First-principles data

Formula	Symmetry	Theory	Result	measured
yttrium aluminum antimonide Y₃AlSb₄	Pmn2₁, No. 31	r²SCAN+rVV10	mean atomic volume 29.6 Å3/atom	-
Pb₂O₃ (lead sesquioxide)	P2₁/c, No. 14	r²SCAN+rVV10	calculated smallest direct gap 1.53 eV	-
Cu2ZnAs2	P3m1	r²SCAN+rVV10	formation energy 0.03 eV/atom	-
Mg-Hf-Zn compound MgHfZn₂	Pmmn, No. 59	GGA-PBEsol	mass density 7.84 g/cm3; electronic density of states at the Fermi level N(EF) 0.60 per eV per atom	-
La-Cr-Sn compound LaCr₃Sn	P2₁/m, No. 11	r²SCAN	formation energy -0.30 eV/atom	-
copper manganese indium oxide CuMnInO₃	R3m, No. 160	r²SCAN+U	formation energy -1.61 eV/atom	-
CsTaS4	Cm	HSE	mean atomic volume 40.5 Å3/atom	-
strontium ruthenium oxide SrRu₂O₆	P3̄1m, No. 162	r²SCAN	calculated smallest direct gap 1.19 eV	band gap 0.4 eV (single crystal, 10 K, Ru L3 RIXS)